First-principles data

crystal	space group	measured	theory	remark	result
Pr3Co3Ga	Cmcm	-	r²SCAN	4f levels left out	computed band gap 0.00 eV
Cs2CoO3	Cmce	-	derived from the RPA on the spins' coupling (on r2SCAN+U's orbitals)	-	absolute difference in energy between parallel spins and the best other order by the RPA 227 meV per magnetic atom
Ti5Si4	Pnma	-	PBEsol+DMFT at 600 K with a fixed double counting, paramagnetic	-	paramagnet's gap by DMFT 0.0 eV; mass enhancement by DMFT 1.18; electronic heat capacity coefficient γ by DMFT, per formula unit 14.3 mJ/(mol K²); instantaneous local moment by DMFT 1.651 μB; lasting local moment by DMFT 0.13 μB
Hf2Al3	Fdd2	-	r²SCAN	-	magnetic moment 0.00 μB/atom
orthorhombic platinum silicide (101) surface	Pnma	PtSi (Pnma): work function = 4.97 eV	r²SCAN	-	work function 5.05 eV
HfVH4	P4/mmm	-	r²SCAN	-	shear modulus 71 GPa; Young's modulus 183 GPa
Sr2GdRuO6	P21/c	-	HSE06	-	computed least direct gap 2.36 eV
Cs2Ca3Br8	C2/m	-	r2SCAN+rVV10	-	formation energy -2.23 eV/atom
VCo2B4	Immm	-	r2SCAN+rVV10	-	bulk modulus 315 GPa
PbGa2O4 (011) surface	Ama2	-	r²SCAN	may be polar	surface energy 1.11 J/m2
Ba3Ta5O15	P4/mbm	-	r2SCANh	-	volume 13.7 Å³/atom
AcFeO3	Pm-3m	-	r2SCAN+U	-	bulk modulus 184 GPa
HfPtGa	Pnma	-	r²SCAN	-	volume 17.3 Å³/atom
Zr2AlN MAX phase	-	-	r²SCAN	-	bulk modulus 151 GPa
ZrIrBi	F-43m	-	the relaxation of a second structure type (r2SCAN)	-	computed change of the functional's gap to the PbFCl-type form -0.55 eV; change of volume to the PbFCl-type form 2.5 %
ZrCrMn (10-1) surface	Pm	-	r²SCAN	-	surface energy 2.02 J/m2
Bi2Sn3Se6	Pnma	-	optB86b-vdW	-	volume 28.4 Å³/atom
Mn2NiPtSb2	R3m	-	r²SCAN	-	shear modulus 43 GPa; Young's modulus 115 GPa
B27 iron monoboride	-	bulk modulus = 248 GPa (powder, X-ray diffraction in a diamond anvil cell to 24 GPa)	r²SCAN	-	bulk modulus 238 GPa
Fe3Co4Ge2	P-3m1	-	r²SCAN	-	formation energy -0.16 eV/atom
InZr4N3	P63/mmc	-	r²SCAN	-	volume 14.7 Å³/atom
cubic BaNbO3 (211) surface	-	-	r²SCAN	-	surface energy 1.49 J/m2
ScGaO3	P63/mmc	-	r²SCAN	-	bulk modulus 204 GPa
Sr6HfSe8	Fm-3m	-	r2SCAN+rVV10	-	bulk modulus 43 GPa